We ran SevenNet-l3i5 (machine-learned potential) on Mg3CdZn4O8 in Pm and found that its volume is 12.9 Å³ per atom.
We ran MACE-MPA-0 (machine-learned potential) on MgO in Pm-3n and found that its volume is 14.9 Å³ per atom. When MgO (Fm-3m) is measured, the volume is 9.33 Å³/atom (diffraction).
We ran PET-OMat-S (machine-learned potential) on tungsten diphosphide in C2/m (ε_biax = -1.5% in the (001) plane) and found that its volume is 14.6 Å³ per atom. Measurements on unstrained WP2 (C2/m) find a volume of 14.60 Å³/atom (diffraction).
We ran PBE on Mg4HgO5 in R-3m and found that its volume is 10.6 Å³ per atom.
We ran r²SCAN on hcp Hf in P63/mmc and found that its volume is 22.3 Å³ per atom. Measurements on Hf (P63/mmc) find a volume of 22.38 Å³/atom (diffraction).
We ran PBE on ordered Ge0.5Si2.5N4 in R-3m (ε_biax = +1.6% in the (0001) plane) and found that its volume is 9.0 Å³ per atom.
When Sn2CGe in P-4m2 is calculated with PBE, the volume is 22.6 Å³ per atom.
When Zn4S5F3 in Imm2 is calculated with PBE, the volume is 19.4 Å³ per atom.
When Ga5P3As2 in R3m is calculated with PBEsol, the volume is 21.1 Å³ per atom.
When Sn8SiC in Imm2 is calculated with r²SCAN+rVV10, the volume is 29.0 Å³ per atom.
When ZnLaScO4 in I4mm is calculated with CHGNet 0.3.0 (machine-learned potential), the volume is 12.9 Å³ per atom.
When silica in P6_222 is calculated with LDA, the volume is 13.4 Å³ per atom. Experiment gives it a volume of 13.23 Å³/atom (diffraction).